1. intermetallic TiW2Mo4Al (R3m, #160), +2% [0001] uniaxial strain: PET-OMat-S (machine-learned potential) volume per atom 16 Å^3/atom
2. niobium bismuth sulfide Nb2BiS6 (C2/m, #12): OFR2 (remark: doubtful: it includes the strain energy of another functional's geometry) E_form -0.8 eV atom⁻¹
3. FrRb2SbTe4 (I-42m, #121): DFT-PBEsol directionally averaged hole effective mass (harmonic mean) 1.109 m0
4. Nb2TaIrO8 (Imm2): MS1 near-Fermi-level density of states (DOS, window half-width ≈ 0.4 eV) 0.290 states/eV per atom
5. intermetallic TiTaAl6 (C2/m, #12): WC (remark: doubtful: it includes the strain energy of another functional's geometry) E_form -0.4 eV atom⁻¹
6. Ga6InP6Sb (R3m, #160): PET-OMat-S (machine-learned potential) isotropic shear modulus μ (Hill approximation) 38.73 GPa, VRH Young's modulus 96.97 GPa, elastic modulus C11 119.5 GPa, elastic modulus C12 37.54 GPa, elastic modulus C13 33.56 GPa, elastic modulus C33 139.0 GPa
7. EuAgTeF (P4/nmm): SOGGA net magnetic moment μ 1.8 μ_B/atom
8. C6H12Se2 (P-1, #2): PET-OMAD-S+D3(BJ) (machine-learned potential) volume per atom 10 Å^3/atom
9. intermetallic Ca2HfZr3Ir4 (C222, #21): vdW-DF-cx computed E_g 0.0 eV
10. Ge8SiC7 (P3m1, #156): rev-vdW-DF2 volume per atom 14 Å^3/atom
11. orthorhombic Cu2ZnGeS4: DFT-HSE06 lattice parameter a 7.447 Å, lattice constant b 6.536 Å, lattice parameter c 6.199 Å, volumetric mass density 4.330 g/cm³, nearest-neighbor distance averaged over all atoms 2.262 Å [observed: a = 7.509, b = 6.479, c = 6.192 Å (powder, on the paper's own axes), density = 4.35 g/cm³ (orthorhombic wurtz-stannite, calculated from X-ray cell)]
12. InAl3As3P (Amm2, #38): DFT-HSE06 computed direct band gap 1.823 eV, directionally averaged hole effective mass (harmonic mean) 0.242 m0
13. Hf3TiN2 (Amm2), -1% biaxial strain in the (001) plane: DFT-r2SCAN computed E_g 0.0 eV
14. intermetallic BaCoCu2 (R-3m, #166): DFT-PBEsol K_0 64 GPa
15. Hg2SSe (Pmmn, #59): DFT-r2SCAN (remark: doubtful) near-Fermi-level density of states (DOS, window half-width ≈ 0.2 eV) 0.417 states/eV per atom
16. CO2 (Pbcn, #60): rev-vdW-DF2 volume per atom 15 Å^3/atom [observed: CO2 (Pa-3): volume = 14.82 Å³/atom (150 K, diffraction)]
17. SrSi4O9 (C2, #5): AM05 conduction-band effective mass 0.55 m0
18. zircon-type LaVO4, -1% [100] uniaxial strain: DFT-PBEsol conduction-band effective mass 1.17 m0
19. orthorhombic BaSi2: GW (G₀W₀@r2SCAN) computed E_g 1.5 eV [observed: band gap = 1.3 eV]
20. intermetallic Mg5NiIn (P4/mmm, #123), biaxial ε_∥ = +0.75%, (001) plane: DFT-HSE06 near-Fermi-level density of states (DOS, window half-width ≈ 0.2 eV) 0.289 states/eV per atom
21. L21 Ni2CuSn, under +3% shear between [110] and [001]: DFT-PBEsol near-Fermi-level density of states (DOS, window half-width ≈ 0.2 eV) 0.538 states/eV per atom, ⟨v_F⟩ 6.184 10⁵ m/s, E(ε) − E(0) 3.551 meV per atom, shear component of the stress tensor 2.980 GPa
22. scandium cobalt vanadium oxide Sc2CoVO6 (R3, #146): DFT-PBEsol (remark: doubtful) volume per atom 10 Å^3/atom
23. intermetallic USn (Pm-3m, #221): DFT-HSE06 net magnetic moment μ 1.8 μ_B/atom
24. titanium scandium bromide TiScBr6 (R-3, #148): DFT-PBEsol near-Fermi-level density of states (DOS, window half-width ≈ 0.2 eV) 0.693 states/eV per atom, spin polarisation of the electronic states near the Fermi level 99.97 %, isotropic shear modulus μ (Hill approximation) 21.17 GPa, VRH Young's modulus 49.88 GPa, elastic modulus C11 47.68 GPa, elastic modulus C12 4.92 GPa
25. CoPtNi2Ge2 (P4mm), on the lattice of PdPtNi2Ge2: PBEsol+DMFT maximum long-time d-shell magnetic moment in the paramagnetic phase 0.621 Bohr magnetons, max. instantaneous d moment 1.509 Bohr magnetons, quasiparticle mass renormalisation 1.857
26. MnNbCo4 (F-43m): DFT (LDA) computed E_g 0.0 eV
27. MnRhCoSi (F-43m): DFT-r2SCAN near-Fermi-level density of states (DOS, window half-width ≈ 0.2 eV) 0.239 states/eV per atom, ⟨v_F⟩ 6.738 10⁵ m/s, spin polarisation of the electronic states near the Fermi level 93.18 %, isotropic shear modulus μ (Hill approximation) 96.05 GPa, VRH Young's modulus 251.9 GPa, elastic modulus C11 311.5 GPa
28. Ta3Ge (I-4), -1.5% biaxial strain in the (001) plane: DFT-r2SCAN near-Fermi-level density of states (DOS, window half-width ≈ 0.4 eV) 0.595 states/eV per atom, E(ε) − E(0) 9.026 meV per atom, average in-plane normal stress (+ tensile, − compressive) -5.476 GPa
29. SnH3Cl (Cmc21, #36): rVV10 E_form -0.1 eV atom⁻¹
30. vanadium oxide VO2 (Fmm2, #42): r2SCAN+D3(BJ) computed E_g 0.0 eV [observed: VO2 (monoclinic M1, P21/c): band gap = 0.7 eV (approximate, insulating phase below 68 C)]
31. platinum vanadium tin sulfide PtV2SnS8 (P2/m, #10): r2SCAN+D3(BJ) near-Fermi-level density of states (DOS, window half-width ≈ 0.4 eV) 0.407 states/eV per atom, spin polarisation of the electronic states near the Fermi level 66.21 %, isotropic shear modulus μ (Hill approximation) 23.78 GPa, VRH Young's modulus 60.52 GPa, highest spin magnetic moment among all atomic sites 1.258 Bohr magnetons, ν_VRH 0.272
32. BaSeBr (Immm, #71), in the unit cell of BaSBr: DFT-HSE06 nearest-neighbor distance averaged over all atoms 2.962 Å, average distance from the Se site to its first coordination shell 2.390 Å